ordered In0.5Al0.5P in P-4m2, No. 115, (100) biaxial strain, ε_∥ = +2.4%, ε_⊥ = 0 | PBEsol | average nearest-neighbour interatomic distance 2.455 angstrom | shortest P–X distance (X in the first shell) 2.413 angstrom | distance from P to its farthest first-shell neighbor 2.574 angstrom
TiHfCN in P4/mmm, No. 123 | PBEsol | mean atomic volume 10.8 Å³ per atom
CaMg2Sb2 in P-3m1, +0.5% biaxial strain in the (0001) plane | PBEsol | lattice strain Δd/d_0 of the (0001) planes -0.337 %
scheelite-type barium tungstate in I41/a, No. 88 | PBEsol | mean atomic volume 16.4 Å³ per atom
Hf2ZrCN2 in P3m1, No. 156 | PET-OMat-S (machine-learned potential) (remark: without LO-TO splitting) | maximum zone-center phonon frequency (no LO-TO splitting) 598 1/cm
NbSiC2 in P-4m2, No. 115 | SevenNet-0 (machine-learned potential) (remark: without LO-TO splitting) | maximum zone-center phonon frequency (no LO-TO splitting) 690 1/cm
CrB-type niobium monoboride in Cmcm, No. 63, sheared by +3.38% between the [010] and [001] axes | PBE | DOS within ~0.2 eV of E_F 0.235 states/eV per atom | mean carrier speed at the Fermi energy 5.964 10⁵ m/s
TiNiSi in F-43m, +2.4% uniaxial strain along [001], other dimensions held | LDA | harmonic mean of the directional hole effective masses 1.115 m_0 | E_strained − E_unstrained 6.821 meV atom⁻¹
magnesium oxide (MgO) in Fm-3m, No. 225 | r²SCAN+D4 | mean atomic volume 9.2 Å³ per atom [experiment: volume = 9.34 Å³/atom (diffraction)]
lanthanum aluminum germanide (LaAlGe) in I41md, No. 109, 0.5 GPa | PBEsol | mean atomic volume 22.7 Å³ per atom [experiment: LaAlGe (I41md) at ambient pressure: volume = 23.23 Å³/atom (diffraction)]
cubic boron arsenide, +1.2% (110) biaxial strain | PBE0@PBE | calculated band gap E_g 2.34 eV [experiment: unstrained BAs (cubic (zinc blende), F-43m): band gap = 1.82 eV (single crystal, 300 K, UV-visible absorption)]
hexagonal lanthanum chloride, -4.5% (0001) biaxial strain | PBEsol | mean atomic volume 24.4 Å³ per atom
antiperovskite K3IO | PBEsol | harmonic mean of the directional hole effective masses 1.199 m_0
CdPb3 in Pm-3m, No. 221 | LDA | calculated band gap E_g 0.00 eV
hexagonal close-packed lutetium, 8 GPa | PBEsol | lattice constant a 3.296 angstrom | cell parameter along the c axis 5.139 angstrom | volumetric mass density 12.02 g cm⁻³ | average nearest-neighbour interatomic distance 3.198 angstrom | shortest Lu–X distance (X in the first shell) 3.198 angstrom | distance from Lu to its farthest first-shell neighbor 3.296 angstrom [experiment: Lu (hcp, P63/mmc) at ambient pressure: density = 9.74 g/cm³; Lu (α, hcp, P63/mmc) at ambient pressure: a = 3.503, c = 5.551 Å]
hawleyite (cadmium sulphide), +1.2% (001) biaxial strain | GLLB-SC | harmonic mean of the directional hole effective masses 0.437 m_0 [experiment: unstrained CdS (wurtzite, P63mc): hole mass = 0.8 m_e]
TiTaRu2 in P4/mmm, No. 123 | r2SCAN | mean atomic volume 15.0 Å³ per atom
delafossite CuGaO2 in R-3m | PBEsol (remark: doubtful) | c-axis component of the lattice thermal conductivity tensor at 300 K 41.44 W/m-K
W5Ti3 in R32, No. 155 | PBEsol | ΔE_f 0.05 eV atom⁻¹
La2PSe in P4/mmm, No. 123 | HSE06 | calculated band gap E_g 0.00 eV
CaAlSiH in P3m1, No. 156 | PBEsol | K_0 57 GPa
ZrTa2C3 in I4/mmm, No. 139 | r2SCAN | ΔE_f -0.85 eV atom⁻¹
CsCl-type PdCa | r2SCAN | elastic stiffness c44 26.98 GPa | free-carrier plasma energy averaged over all directions 4.814 eV | orientation-averaged ρλ product 17.11 10⁻¹⁶ Ω m² | Hill-averaged Poisson ratio 0.341 | longitudinal acoustic velocity (polycrystalline average) 3.990 km s⁻¹ | transverse wave speed c_T in a polycrystalline solid 1.961 km s⁻¹
Li2CuP in P63/mmc | PET-OMAD-S (machine-learned potential) | elastic stiffness c44 30.52 GPa | Hill-averaged Poisson ratio 0.200 | longitudinal acoustic velocity (polycrystalline average) 6.021 km s⁻¹ | transverse wave speed c_T in a polycrystalline solid 3.689 km s⁻¹ | θ_D from elastic constants 514.0 K
L12 Pt3In | r2SCAN | mean atomic volume 16.2 Å³ per atom [experiment: volume = 15.86 Å³/atom (diffraction)]
Ti2Ga in P63/mmc, No. 194 | r2SCAN | DOS within ~0.2 eV of E_F 1.068 states/eV per atom
white tin (tin), 2 GPa | PBEsol | resistivity ρ at 300 K 8.4 micro-ohm cm [experiment: Sn (I41/amd) at ambient pressure: resistivity = 11.5 μΩ cm (polycrystal, 273 K, handbook value)]
rock-salt CaTe in Fm-3m | GW (G₀W₀@PBE) | calculated lowest direct bandgap 3.969 eV
TiTaCN in P4/mmm, No. 123, keeping the TiHfCN lattice | PBEsol | DOS within ~0.2 eV of E_F 0.367 states/eV per atom | mean carrier speed at the Fermi energy 7.535 10⁵ m/s | free-carrier plasma energy averaged over all directions 7.302 eV | ħω_p,ab 7.380 eV | intraband plasma frequency ω_p (E ∥ c) 7.144 eV | orientation-averaged ρλ product 7.336 10⁻¹⁶ Ω m²
TiRuPtSi2 in I-4m2, No. 119, keeping the ZrRuPtSi2 lattice | PBEsol | average nearest-neighbour interatomic distance 2.470 angstrom | average Ti-site bond length (16 nearest neighbors) 3.088 angstrom
antifluorite sodium oxide | PBE (remark: doubtful) | harmonic mean of the directional hole effective masses 4.854 m_0
HAlO2 in Pmn21, +3% biaxial strain in the (001) plane | PBE | mean atomic volume 7.6 Å³ per atom [experiment: unstrained HAlO2 (Pmn21): volume = 7.05 Å³/atom (diffraction)]